Calculated properties

Task: estimate the vdW-DF2 result for zinc-blende boron phosphide.
Answer: B0 147 GPa
When it is measured, the bulk modulus is 173 GPa.

Task: estimate the BEEF-vdW result for NaGe3P3 (Pmc21, orthorhombic).
Answer: cell volume per atom 23.5 Å³ per atom
In experiments on it, the volume is 22.51 Å³/atom (93 K, diffraction).